orthorhombic Ru₃NiSi₈ (space group Cmmm, No. 65)
functional: revPBE
remark: doubtful: it relaxed to a cell whose proportions differ from the given one's by over 8%
volume: 15 Å³ per atom

hexagonal Ti₆FeTeS (space group P-6, No. 174)
functional: PBEsol
density of states within about 0.2 eV of the Fermi level: 1.001 states/eV per atom

tetragonal Ga₄N₃Bi (space group P-4m2, No. 115)
functional: PBE
volume: 16 Å³ per atom

HfZrGe2O8 (space group Amm2), on the lattice of HfZrTi2O8
functional: LDA
hole mass (harmonic mean over directions): 2.073 m_e

monoclinic HfTi₂NiSi₄ (space group Pm, No. 6), under uniaxial strain of -0.5% in the [001] direction
functional: PBE
density of states within about 0.2 eV of the Fermi level: 0.505 states/eV per atom

hexagonal Tl₃Br₂I (space group P-6m2, No. 187)
functional: SevenNet-0 (machine-learned potential)
formation energy: -0.9 eV per atom

tetragonal SnSi₄C₅ (space group I-4m2, No. 119)
functional: PBE
lowest optical phonon at the zone centre (negative if imaginary): 139.8 cm⁻¹

trigonal Sr₂CaO₃ (space group P-3m1, No. 164), +2.4% isotropic strain within the (0001) plane
functional: rigid-ion Morse (force field)
lowest optical phonon at the zone centre (negative if imaginary): 107.9 cm⁻¹

BaSrTi2O6 (space group Fm-3m)
functional: B3LYP
computed smallest direct gap: 3.618 eV
experiment: BaSrTi2O6 (alloy, Pm-3m): smallest direct gap 3.96 eV (film, optical transmittance)

Mo2S3Se (space group P3m1)
functional: optB88-vdW
volume: 19 Å³ per atom

monoclinic Hf₂Ti₃Mo₃N₈ (space group Pm, No. 6), at a pressure of 10 GPa
functional: PBEsol
density of states within about 0.4 eV of the Fermi level: 0.367 states/eV per atom

PbSn3O8 (space group Cmmm)
functional: LAK
electron effective mass: 0.17 electron masses

ZnHfO3 (space group R3c)
functional: PBE
electron effective mass: 0.39 electron masses

MoReS₄, nanosheet, uniaxial Δa/a0 = +0.5%, with a the shortest lattice vector
functional: MACE-MPA-0 (machine-learned potential)
lowest optical phonon at the zone centre (negative if imaginary): 123.2 cm⁻¹

ScSnSbSe₄, nanosheet
functional: PBEsol
remark: doubtful
electron affinity: 4.0 eV

tetragonal RuCoIr (space group I4mm, No. 107)
functional: PET-OMat-S (machine-learned potential)
formation energy: 0.1 eV per atom

tetragonal La₃BiAl₂O₉ (space group P4/mmm, No. 123)
functional: PBE
remark: doubtful: it includes the strain energy of another functional's geometry
formation energy: -2.5 eV per atom

BiSbS₃, nanosheet, lattice fixed to that of BiSbSe₃
functional: PBEsol
computed smallest direct gap: 1.093 eV

cubic Bi₂TiAlO₆ (space group Fm-3m, No. 225)
functional: PBEsol
remark: doubtful
density of states within about 0.2 eV of the Fermi level: 0.327 states/eV per atom

tetragonal Na₂TaNbO₆ (space group P4/mmm, No. 123)
functional: PBEsol
shear modulus (Hill average): 112.5 GPa
Young's modulus (Hill average): 284.4 GPa
elastic constant C11: 455.9 GPa
elastic constant C12: 73.54 GPa
elastic constant C13: 73.48 GPa

monoclinic Mo₇Ag (space group C2/m, No. 12), under biaxial strain of +2% in the (001) plane, other dimensions fixed
functional: PBEsol
computed band gap: 0.0 eV

tetragonal Ag₂CuAl (space group I-4m2, No. 119)
functional: PET-MAD-S 1.6 (machine-learned potential)
lowest optical phonon at the zone centre (negative if imaginary): 105.8 cm⁻¹

Sn2Re2S7Se (space group P3m1)
functional: rVV10
density of states within about 0.4 eV of the Fermi level: 0.359 states/eV per atom

monoclinic W₄S₃Te₅ (space group Pm, No. 6)
functional: r²SCAN
remark: doubtful: it includes the strain energy of another functional's geometry
formation energy: -0.3 eV per atom